Within r²SCAN, orthorhombic SnTiO4 (Pnc2, No. 30) is found to have an energy of formation of -2.57 eV/atom.
Tl2HfF6 (F-43m) was studied in r²SCAN, where its density equals 5.67 g/cm³, its energy above competing phases equals 75 meV/atom and its cohesive energy equals 4.86 eV/atom.
tetragonal Ga5CoY (P4/mmm, No. 123) was studied in PBEsol, where its phonon-limited resistivity at 300 K equals 13.2 μΩ cm.
orthorhombic AuKTe (Pmma, No. 51) was studied in DD-r²SCANH with spin-orbit coupling, where its excess of the least direct gap over the band gap by DD-r2SCANH equals 0.00 eV.
Within r²SCAN, KBe2P2 (I4/mmm) is found to have a volume of 17.5 Å³/atom.
Within PBE, tetragonal PdTa5Hf2 (P4/mmm, No. 123) is found to have an energy of formation of -0.17 eV/atom.
Within r²SCAN, Li2In3Al (Pmma) is found to have a width of the hyperbolic range of photon energy of 0.00 eV, a chroma C* of 3, a lightness L* of 89, a redness a* of -2, a yellowness b* of -2 and a least plasma energy over polarisations of 3.46 eV.
Measurements on K2S2O6 (P321) find a volume of 17.40 Å³/atom (diffraction). trigonal K2S2O6 (P321, No. 150) was studied in r²SCAN, where its volume equals 17.4 Å³/atom.
Within r²SCAN, tetragonal LaSbO2Se (I4mm, No. 107) is found to have an electronic permittivity of 7.99, a lowest optical vibration at Γ of 65 cm⁻¹, a highest vibration at Γ, with the longitudinal shift of 517 cm⁻¹ and a mean frequency of the polar vibrations of 78 cm⁻¹.
orthorhombic Bi4PbHg3Li2 (Pmmm, No. 47) was studied in r²SCAN+rVV10, where its density equals 10.50 g/cm³, its energy above competing phases equals 37 meV/atom, its cohesive energy equals 2.01 eV/atom and its states at Fermi level equals 0.37 per eV per atom.
Ba2TlSn4Bi (R-3m) was studied in r²SCAN+rVV10, from the optical spectrum, where its plasma energy of the free electrons equals 3.85 eV.
tetragonal BePt2Mg (P4/mmm, No. 123) was studied in r²SCAN, where its net moment equals 0.00 μB/atom.